Simulation summary

Calculations on a sheet of Zr2S3Se with HSE06@PBE yield an ionization potential of 6.5 eV.
Calculations on trigonal BaCd2Sb2 (space group #164) with PET-OMat-S (machine-learned potential) yield a V/N of 34 Å³ per atom.
With PBE+D3(BJ), we obtain for trigonal Hf2ZrSSe5 (space group #156) (under biaxial strain of +0.8% in the (0001) plane) a V/N of 24 Å³ per atom.
With PET-MAD-S 1.6 (machine-learned potential), we obtain for Ti3AgS3 (space group P63/mmc) (remark: without LO-TO splitting) a highest-frequency Γ mode without LO–TO splitting of 394 cm-1.
With PET-OMat-S (machine-learned potential), we obtain for LaYPt4Ga4 (space group P4mm) (-2% biaxial strain in the (001) plane) a V/N of 19 Å³ per atom.
Calculations on monoclinic CdCo2O3 (space group #8) with CHGNet 0.3.0 (machine-learned potential) yield a bulk modulus K of 90 GPa.
With AM05, we obtain for orthorhombic Ca2BiNbO6 (space group #38) a V/N of 21 Å³ per atom.
With PBE+D3(BJ), we obtain for monoclinic InGaAl2Se6 (space group #6) (shear strain of +4.5% between the [001] and [010] directions) a calculated minimum direct energy gap of 0.884 eV.
Calculations on spinel CoNi2S4 (space group #227) (under biaxial strain of +2.4% in the (001) plane) with DFT-PBEsol yield a mass density of 4.987 g/cm³, a mean nearest-neighbour (NN) spacing of 2.159 angstrom, a min. Co–1NN distance of 2.124 angstrom, a maximum first-shell Co–neighbour separation r_max of 2.124 angstrom and an ε_⊥ (normal to the (001) plane) of -1.928 %.
Calculations on rhombohedral ordered Sc0.6In0.4N (space group #166) (under biaxial strain of -1.6% in the (0001) plane) with DFT-PBEsol yield a lattice constant a of 3.170 angstrom, a c of 39.51 angstrom, a mass density of 6.295 g/cm³, a mean nearest-neighbour (NN) spacing of 2.244 angstrom, a min. In–1NN distance of 2.289 angstrom and a maximum first-shell In–neighbour separation r_max of 2.291 angstrom.
With DFT-PBEsol, we obtain for monoclinic LiNbSe3 (space group #12) a mass density of 5.299 g/cm³, a mean nearest-neighbour (NN) spacing of 2.573 angstrom, a lattice constant a of 6.281 angstrom, a b of 10.80 angstrom, a c of 6.575 angstrom and a lattice angle β of the conventional cell of 108.8 °.
Calculations on Zn3InMnO6 (space group Cm) with PBE+U yield a net magnetization of 0.0 μ_B/atom.
Calculations on trigonal LiPbVF6 (space group #163) with PBE+U yield a lattice constant a of 5.342 angstrom and a c of 10.64 angstrom.
Calculations on monoclinic ZrVMoSi6 (space group #3) with DFT-PBE yield an average DOS within approximately ±0.2 eV of the Fermi level of 0.369 states/eV per atom.
With DFT-PBEsol, we obtain for In4Al2As3Sb3 (space group P3m1) a lattice constant a of 4.376 angstrom, a c of 21.41 angstrom, a mass density of 5.159 g/cm³ and a mean nearest-neighbour (NN) spacing of 2.630 angstrom.
With DFT-PBEsol, we obtain for trigonal PbZnSSe (space group #156) a V/N of 28 Å³ per atom.
Calculations on CSi3 (space group P3m1) (+2.4% biaxial strain in the (0001) plane, other dimensions held) with DFT-r2SCAN (remark: doubtful) yield a ΔE vs. the undeformed cell of 14.22 meV/atom.
Calculations on rhombohedral LaLuAl2O6 (space group #155) with HSE06@PBE yield a calculated energy band gap of 7.0 eV.
With DFT-PBEsol, we obtain for orthorhombic GaAlB2N4 (space group #38) (+2% [100] uniaxial strain, lateral dimensions fixed) a mean nearest-neighbour (NN) spacing of 1.700 angstrom, a min. Ga–1NN distance of 1.890 angstrom and a maximum first-shell Ga–neighbour separation r_max of 1.902 angstrom.
With DFT-PBEsol, we obtain for cubic SrF2 (space group Fm-3m) a static relative permittivity of 7. In the lab, it shows a static permittivity of 6.48.
With DFT-PBEsol, we obtain for orthorhombic ordered Zr0.5Ti0.5O2 (space group #31) a lattice constant a of 3.894 angstrom, a b of 6.239 angstrom, a c of 9.273 angstrom, a mass density of 2.994 g/cm³, a mean nearest-neighbour (NN) spacing of 1.884 angstrom and a min. O–1NN distance of 1.790 angstrom. In the lab, Zr0.5Ti0.5O2 (orthorhombic, Pbcn) shows a density of 5.15 g/cm³ (theoretical density from unit cell).
Calculations on wurtzite InN (space group P63mc) with PBE+D3(BJ) yield a V/N of 16 Å³ per atom. In the lab, it shows a volume of 15.39 Å³/atom (diffraction).
Calculations on Cd3Mg3S5Se (space group Cm) with DFT-PBEsol yield a calculated minimum direct energy gap of 1.814 eV.
Calculations on lacunar spinel Mo4AlS8 (space group #216) with WC yield an average DOS within approximately ±0.4 eV of the Fermi level of 0.525 states/eV per atom.